With LDA, we obtain for Ge5STe4 (Cm) a calculated smallest direct gap of 0.410 eV. When WS2 (R3m) is measured, the smallest direct gap is 2.06 eV (3R, 77 K, A exciton transition energy, exciton binding not added). With HSE06@PBE, we obtain for 3R-WS2 (R3m) a calculated smallest direct gap of 2.404 eV. Calculations on the (11-20) facet of Al2AsSb (R3m) (6.3 Å slab) with HSE yield a calculated smallest direct gap of 0.718 eV. As measured, ZnTe (P63mc) has an optical gap of 3.13 eV (nanostructure, 1.5 nm, (11-20) face, UV-Vis absorption). Calculations on the (11-20) facet of wurtzite zinc telluride (P63mc) (8.7 Å slab) with HSE yield a calculated smallest direct gap of 2.858 eV. Calculations on In2TeSe (Cm) with PBE+D3(BJ) yield a calculated smallest direct gap of 0.174 eV. With HSE06@PBE, we obtain for a 2D sheet of ZrHf2S6 (R-3) (2L) a calculated smallest direct gap of 2.594 eV. With PBEsol+D3, we obtain for a 2D sheet of ZnGeCl6 (C2) (2L) a calculated smallest direct gap of 2.529 eV. With PBE0@PBE, we obtain for a 2D sheet of MoWO6 (Pm) (1-layer-thick film) a calculated smallest direct gap of 4.384 eV. With HSE06@PBE, we obtain for a (100) film of HfO2 (about 10 Å thick, with Se for the outermost O) a calculated smallest direct gap of 1.734 eV. Experimentally, CdO (Fm-3m) has a smallest direct gap of 2.26 eV (polycrystal, optical, degenerate n-type, annealed at 900 C, Burstein shifted, photocurrent spectroscopy). With GGA-PBE, we obtain for the (110) surface of CdO (F-43m) (3.6 Å film) a calculated smallest direct gap of 1.060 eV. Calculations on a 2D sheet of Mo2WS3Se3 (Cm) (2L) with PBE+D3(BJ) yield a calculated smallest direct gap of 1.375 eV. With HSE, we obtain for LiP5 (Pna21) a calculated smallest direct gap of 2.072 eV.